Calculated properties

Formula, Symmetry, System, Method, Volume [Å³ per atom], measured
HgZn5S6, "P3m1, #156", -, PBE+D3, 20.5, -
TiTaNb2N4, P4/mmm, at 3 GPa, PBEsol, 10.1, -
NbWTi2O8, "Pm, #6", (001) plane strained biaxially by -1%, PET-OMat-S (machine-learned potential), 11.4, -
InSbSeTe2, "R3m, #160", -, rVV10, 31.5, -
Al3InN4, "Pm-3m, #221", -, PBE+rVV10L, 9.8, -
MoSeTe, "P-6m2, #187", (0001) plane strained biaxially by -4.5%, r²SCAN+D3(BJ), 21.3, -
Ba2ZrPbO6, "P4/mmm, #123", pressurized to 8 GPa, PBE, 15.1, -
TiTaMo6, P4/mmm, -, rSCAN, 15.9, -
Ge3Sn3N8, "Pm, #6", +1% axial strain in the [001] direction, PET-OMat-S (machine-learned potential), 14.9, -
Co4Pt3Pd, "Pmmm, #47", pressurized to 12 GPa, PBEsol, 12.3, -
LaRhSi3, I4mm, -, r2SCAN, 18.0, -
In2GaBTe6, P-6m2, -, PBEsol, 29.2, -
BN, Fmm2, -1.2% biaxial strain in the (010) plane, LDA, 8.6, unstrained BN (F-43m): volume 5.91 Å³/atom (diffraction)
InGa5N6, P3m1, -1.5% biaxial strain in the (0001) plane, PBEsol, 11.7, -
GaInSb2, "P3m1, #156", -, RPBE, 34.2, -
tetragonal MgF2, -, -, r2SCAN, 10.7, volume 10.73 Å³/atom (diffraction)
HfMn3Fe3SiGe5, "P2, #3", (100) plane strained biaxially by +1.6%, PBEsol, 13.4, -
AlBN2, "P-6m2, #187", pressurized to 1 GPa, r²SCAN+D3(BJ), 11.8, -
LiAlO2, P41212, -0.8% biaxial strain in the (001) plane, PBE, 10.8, unstrained LiAlO2 (P41212): volume 10.52 Å³/atom (diffraction)
Ni2HgSi, "P4/mmm, #123", pressurized to 8 GPa, PET-OMat-S (machine-learned potential), 12.8, -
MnFe2Pd3Ni6, Pm, -1.5% uniaxial strain along [001], PBEsol, 11.8, -
Pd3Ru2PtSi3, "Amm2, #38", -, MACE-MPA-0 (machine-learned potential), 14.2, -
GaAlNAs, "P3m1, #156", (0001) plane strained biaxially by -0.8%, PBEsol, 15.9, -
ZrSn3C4, "P-43m, #215", -, r2SCAN, 16.3, -